At the DFT (r2SCAN) level, spinel magnesium cobaltite shows a magnetic moment of 0.00 μB/atom.
At the DFT (r2SCAN) level, Pr2ThCo4I in P-6m2 shows a density of 7.95 g/cm^3, an energy above the convex hull of competing phases of 26 meV per atom and a DOS at the Fermi level of 0.66 per eV per atom.
At the DFT (r2SCAN) level, LaZr2W3Os3 in No. 164 shows a magnetic moment of 0.00 μB/atom.
At the DFT (r2SCAN) level, calcium magnesium metasilicate in No. 2 shows an enthalpy of formation of -3.17 eV/atom. Experimentally, CaMgSi2O6 (C2/c) has a formation enthalpy of -3201 kJ/mol, or -3.318 eV/atom (298.15 K, critical compilation of experimental data).
According to DFT (r2SCAN), C15 NaPt2 in Fd-3m has a magnetic moment of 0.00 μB/atom.
At the G0W0@r2SCAN, before the exciton level, Li2ZnCl4 in I-42m shows a calculated Eg (G0W0, no excitonic correction) of 8.21 eV.
At the hybrid DFT (HSE06) level, ⅔ F + ⅓ Cl on the Si face of 3C-SiC(111) at +1.7% strain shows an ionisation potential of 8.20 eV.
At the hybrid DFT (HSE06) level, Sn4TeSe3 in No. 6 shows a calculated energy gap of 0.77 eV.
At the the RPA on formation and cohesion (on PBEsol's orbitals) level, AuBe in No. 221 shows an E_f (RPA) of -0.11 eV/atom and an E_coh (RPA) of 3.31 eV/atom.
According to DFT (r2SCAN), AlN: AlN with 2 B and 1 Si added, and 2 Al removed, in charge state +2, structure c9688a has an E_rel (start = 0) of -0.50 eV.
According to DFT (r2SCAN), the (0001) face of Mg3Nb6O9F2 in No. 164 has a surface energy γ of 1.01 J m⁻².
According to DFT (r2SCAN), Mg2Pt2GeSi in No. 11 has a density of 9.04 g/cm^3, an energy above the convex hull of competing phases of 26 meV per atom, an E_coh of 4.59 eV/atom and a DOS at the Fermi level of 0.29 per eV per atom.
According to our DFT code (r2SCAN), NbN on 1.8 nm HfO2 and 1 nm SiO2, cap plane with 1 Mg, oxygen plane with 3 N, second plane with 2 vacant has a threshold voltage (Vt) of 0.628 V, a decimal logarithm of the gate-oxide leakage current density of -7.69 A/cm² and a WF_eff of 4.85 eV.
According to DFT (PBE), the (10-12) face of ScTaN2 in No. 194 has an E_vac − EF of 3.98 eV.
At the DFT (PBE) level, the H–Si–Si(O)–OH surface dimer under +0.5% strain shows a destabilisation due to strain and steric congestion of 0.73 eV per dimer and an ionization energy of 5.11 eV.
According to DFT (r2SCAN), Ba2PdAg in No. 225 has a calculated energy gap of 0.00 eV.
At the r2SCAN+rVV10 level, cubic BaZrO3 in Pm-3m shows an acceptor ionisation energy in the hydrogen-like model of 23.96 meV, an orbit radius of an acceptor-bound hole in the hydrogenic model of 5.8 Å and a static dielectric constant for point-charge screening of 49.9.
According to our DFT code (r2SCAN), 1700 °C-grown cubic BN (anion share 1) Be-doped to 10^18.5 cm⁻³ has a base-10 logarithm of the hole concentration per cm³ of 17.82, a log10 of the solubility limit in cm⁻³ of 19.79 and a chemical-potential supersaturation of -1.01 eV.
According to DFT (LDA), the (110) face of LiSrPd4 in No. 65 has a surface energy γ of 1.38 J m⁻².
According to BEEF-vdW, with faces that PET-OMat relaxed and DFT didn't, BaCeN2 in P4/nmm has a formation energy ΔEf of a 5 nm nanocrystal, based on slabs optimized with a machine-learning force field alone of -0.933 eV/atom.
At the DFT (PBE) level, the (103) face of BaNi2Si2 in No. 139 (spin-unpolarized) shows a surface energy γ of 0.70 J m⁻².
At the VASP (PBE, initial state) level, the H2N-Si(NH)-NH-Si-NH2 dimer configuration at an applied strain of −1% shows a right-atom Si 2p BE shift of 0.58 eV.
At the r2SCAN+rVV10 level, Si(NH2)N in No. 29 shows a density of 2.19 g/cm^3 and an E_coh of 4.62 eV/atom.
At the r2SCAN+rVV10 level, the (001) face of BaSrPt2 in No. 59 shows an E_vac − EF of 2.12 eV.
At the DFT (PBE) level, the (11-20) face of BaCuSi in No. 194 shows an E_vac − EF of 2.86 eV.
At the hybrid DFT (HSE06) level, Pb2Al2O5 in No. 5 shows a magnetic moment of 0.00 μB/atom.
At the r2SCAN+rVV10 level, MgGe14MoO32 in Cmmm shows a magnetic moment of 0.00 μB/atom.
According to DFT (r2SCAN), NaInSi2O6 in No. 15 has a mean atomic volume of 11.7 Å³ per atom. In experiments on NaInSi2O6 (C2/c), the volume is 11.59 Å³/atom (diffraction).
At the hybrid DFT (HSE06) level, cadmium germanium phosphide chalcopyrite shows a calculated energy gap of 1.75 eV. When it is measured, the band gap is 1.8 eV.
According to DFT (r2SCAN), NpIrP in No. 109 has a density of 13.30 g/cm^3, an energy above the convex hull of competing phases of -72 meV per atom, an E_coh of 6.14 eV/atom and a DOS at the Fermi level of 0.47 per eV per atom.
At the HSE (33% exact exchange) defect energies in mass action level, CdTe, doped with 10^19.6 cm⁻³ Na, grown at 1000 °C with anion share 1 shows a log₁₀ of the charge carried by compensating defects in e per cm³ of 19.08.
At the DFT (r2SCAN) level, V3CrB4 in No. 38 shows a magnetic moment of 0.00 μB/atom.